First-principles data

Q: What does OFR2 give for the Ru_{Ge} defect in magnesium metagermanate ilmenite (Ru doping level: 25%) (remark: doubtful)?
A: The theoretical widest gap near the Fermi level is 1.506 eV.
When undoped MgGeO3 (Pbca) is measured, the optical gap is 5.68 eV (polycrystal, 295 K, diffuse reflectance).

Task: estimate the DFT-PBEsol result for Au1 Ru2 Sc3 (P4/mmm).
Answer: bulk modulus 142 GPa

Task: estimate the DFT-r2SCAN result for the (010) surface plane of aluminum orthoniobate (C2/c) (15.1-Å-thick slab).
Answer: ionization potential 7.25 eV

Q: What does DFT-r2SCAN give for Ti2MnFe (P4/mmm) (remark: doubtful)?
A: The volume is 13.3 Å³ per atom.

Task: estimate the PBEsol+DMFT result for the Fe_{Mn} defect in Al10 Mn3 (P63/mmc) (1-in-6 replacement).
Answer: largest lasting moment of a d shell in the paramagnet 1.080 μB and largest instantaneous moment of a d shell 2.166 μB

Task: estimate the DFT-HSE06 result for Ag substituting for Cu in BaCuSn (P-6m2) (1 in 8).
Answer: density of states within about 0.4 eV of the Fermi level 0.535 states/eV per atom

Q: What does SOGGA give for the (0001) surface of TaNb2Co9 (R-3m) (6.2 Å film)?
A: The net moment is 0.57 μB per atom.

Task: estimate the DFT-HSE06 result for Co1 Ga2 (Cmcm).
Answer: theoretical band gap 0.00 eV

Task: estimate the r²SCAN+D3(BJ) result for the Sn_{Ga} defect in Ga1 Sr1 Zn3 (I4mm) (1-in-5 replacement).
Answer: density of states within about 0.4 eV of the Fermi level 0.389 states/eV per atom

Task: estimate the HISS+SOC result for the (100) surface plane of Mo1 Nb1 W1 (C2/m) (7.8-Å-thick slab) (remark: doubtful: it includes the strain energy of another functional's geometry).
Answer: surface energy 3.71 J/m²

Q: What does PBEsol+DMFT give for a thin film exposing the (101) face of Ru1 Ti3 Zn2 (parent-cubic {310} orientation, thickness of about 9 Å, with replacement of the outermost titanium by zirconium)?
A: The theoretical band gap is 0.00 eV.

Task: estimate the PET-MAD-S 1.6+D3(BJ) (machine-learned potential) result for Bi2 F12 Mg1 (P-1).
Answer: shear modulus (Hill average) 19.46 GPa, Young's modulus (Hill average) 46.41 GPa and Poisson's ratio (Hill average) 0.192

Task: estimate the DFT-PBEsol result for the Hf_{W} defect (site 2 of 3) in Mo1 Nb1 W6 (Cmmm) (1-in-24 replacement).
Answer: substitution energy 0.02 eV

Q: What does DFT-PBEsol give for the (11-20) surface of SrSnTeO6 (P312) (10.7 Å film)?
A: The theoretical band gap is 1.68 eV.

Task: estimate the DFT-PBEsol result for Bi1 La4 Sb3 Y4 (I4mm).
Answer: density of states within about 0.4 eV of the Fermi level 1.133 states/eV per atom, shear modulus (Hill average) 31.37 GPa, Young's modulus (Hill average) 80.13 GPa, highest zone-centre vibration of the computed cell 177.6 cm⁻¹, energy of mixing from LaYBi and LaYSb in the P4/nmm structure 1.185 meV/atom and Poisson's ratio (Hill average) 0.277

Q: What does DFT-HSE06 give for the (11-20) surface plane of N1 Sc2 Y1 (R-3m) (8.1-Å-thick slab)?
A: The density of states within about 0.2 eV of the Fermi level is 0.696 states/eV per atom.